Simulation summary

At the PBE+U level, Bi1 Cr1 Mo1 O6 (space group P4_2nm) shows a mean atomic volume of 12.7 Å3/atom.

When unstrained BaZrO3 (perovskite, Pm-3m) is measured, the band gap is 5.0 eV (powder, optical spectroscopy). At the PBE0@PBE level, cubic barium zirconate (uniaxially strained by +2.4% along [001]) shows a computed band-gap energy of 5.65 eV.

At the GGA-PBE level, In3 Ni6 Tl1 (space group P6_3/mmc) shows a ΔHf of -0.07 eV/atom.

At the HSE03 level, H3 O9 P3 Sc2 (space group P6_3/m) ((0001) in-plane biaxial strain of +3.6%) shows a computed lowest direct bandgap of 6.275 eV.